IrAs (space group P63/mmc) / DFT (LDA) (remark: doubtful: it includes the strain energy of another functional's geometry) / E_form: -0.08 eV/atom
CaCu5-type LaCo5 (space group P6/mmm), -1% uniaxial strain along [1-100] / DFT-PBEsol / net magnetic moment μ: 1.13 μ_B/atom; vs measured: unstrained LaCo5 (CaCu5 type, P6/mmm): saturation moment per atom 1.18 μB
Hf3SnO8 (space group Pm-3m, no. 221) / DFT-r2SCAN / harmonic mean of the directional hole effective masses: 0.908 mₑ
sigma-Ta2Al (space group P42/mnm), at 10 GPa / DFT-r2SCAN / cell length a: 9.747 Å / cell parameter along the c axis: 5.108 Å / mass per unit volume: 13.31 g cm⁻³ / mean nearest-neighbour distance: 2.609 Å / shortest Al–neighbor distance in the first coordination shell: 2.629 Å / longest Al bond length in the first coordination shell: 3.008 Å; vs measured: Ta2Al (Nb2Al type, P42/mnm) at ambient pressure: a = 9.828, c = 5.232 Å; Ta2Al (P42/mnm) at ambient pressure: density 12.774 g/cm³ (X-ray)
Pb2SeTe (space group P4mm), -0.5% uniaxial strain along [001] / MACE-MPA-0 (machine-learned potential) / strain energy per atom: 0.155 meV per atom / uniaxial normal stress (compression negative): -0.297 GPa
GeSiO4 (space group C2), -0.75% uniaxial strain along [100] / PET-MAD-S 1.6 (machine-learned potential) / atomic volume: 15.3 Å³ per atom
aluminum tantalate (space group P-4m2, no. 115), at 3 GPa / RPBE / atomic volume: 10.1 Å³ per atom; vs measured: AlTaO4 (C2/m) at ambient pressure: volume 11.73 Å³/atom (diffraction)
rhombohedral bismuth ferrite, at 10 GPa / mBJ / maximum local spin moment: 3.981 Bohr magnetons; vs measured: BiFeO3 (R3c): ordered moment 3.9 μB (for Fe, give or take 0.2, including the spin that spreads onto neighbouring oxygen, at 5 K, by inelastic neutron scattering, on a single crystal)
NdRh3C (space group Pm-3m, no. 221), biaxial ε∥ = -1.5%, (001) plane / DFT-PBEsol / atomic volume: 14.3 Å³ per atom
CrCuSeTe (space group P3m1, no. 156), -0.8% uniaxial deformation along [0001] / DFT-PBEsol / cell length a: 3.892 Å / cell parameter along the c axis: 5.689 Å / mass per unit volume: 7.167 g cm⁻³ / mean nearest-neighbour distance: 2.631 Å / shortest Te–neighbor distance in the first coordination shell: 2.698 Å / longest Te bond length in the first coordination shell: 2.705 Å
LiAgGa2S4 (space group I-42m, no. 121), +2.4% (001) biaxial strain, out-of-plane dimension fixed / DFT-PBEsol (remark: doubtful: the differences between the cells may be largely numerical noise or rounding) / electron band mass: 0.22 mₑ
ordered Si0.5Sn0.5 (space group Cm, no. 8), biaxial ε∥ = +1%, (001) plane / revTPSS / ⟨σ∥⟩ (tension positive): 0.520 GPa